NaSO4 [P-1], (001) surface, 11.5 Å film | r2SCAN+D3(BJ) | electron affinity (EA): 3.10 eV
CeH2O6P2 [P-3m1], atomically thin sheet, 2L | HISS | electron affinity (EA): 4.43 eV
Mg2Tl [P-62m], (10-10) facet, 7.0 Å slab | r2SCAN | work function φ: 3.91 eV
quadruple perovskite Cu3Fe4LuO12, Ni_Cu, 1 of 6 replaced | r2SCAN (remark: doubtful) | N(E) within ~0.4 eV of E_F: 0.256 states/eV per atom | spin polarisation in the vicinity of the Fermi level: 20.83 % | total spin moment per cell: 28.87 μ_B | largest atomic spin magnetic moment: 3.494 μ_B
Ni5Pd [P-3m1], (10-10) facet, 4.4 Å slab | r2SCAN+rVV10 | work function φ: 4.68 eV
As5Sc4Ti, (100)-oriented film, ≈8-Å-thick layer, film plane {310} in the underlying cubic frame, outermost Sc exchanged for Hf | MS0 | N(E) within ~0.2 eV of E_F: 0.486 states/eV per atom
Ag5BiSc6 [Immm] | r2SCAN | N(E) within ~0.4 eV of E_F: 0.885 states/eV per atom
Mg2Zn3STe4 [R3m], (11-20) surface, 6.4 Å film | LDA | calculated energy band gap: 2.01 eV
CaPd2In7 [I4/mmm], neutral In vacancy (5-fold site), 30-atom cell, from the pure elements | MS-B86bl (remark: doubtful: it includes the strain energy of another functional's geometry) | ΔE_f: 1.25 eV
KTlAu2Te2 [P-3m1], neutral Au vacancy, 24-atom cell, from the pure elements | SevenNet-0 (machine-learned potential) | ΔE_f: -0.07 eV
NbW [P4/nmm], (001) facet, 6.5 Å slab | LDA | calculated energy band gap: 0.00 eV
MnV4W3 [P4/mmm], (110) facet, 4.2 Å slab | r2SCAN+rVV10 | N(E) within ~0.2 eV of E_F: 1.400 states/eV per atom
Li2ZnSiSeSTe2 [P1] | SOGGA (remark: doubtful) | effective mass of electrons: 0.28 m_e
Ag2S2Sr [P-3m1], (0001) facet, 13.8 Å slab | LDA | electron affinity (EA): 4.34 eV
α-cadmium diphosphide, Au_Cd, Au doping level: 12.5% | HSE06 | calculated largest gap near E_F: 1.874 eV | calculated HOMO-LUMO gap: 0.000 eV; vs experiment: undoped CdP2 (phase not stated): band gap 2.02 eV
Co2GeLi [P4/mmm] | r2SCAN | average volume per atom: 11.0 Å³/atom; vs experiment: Co2GeLi (Fm-3m): volume 11.41 Å³/atom (diffraction)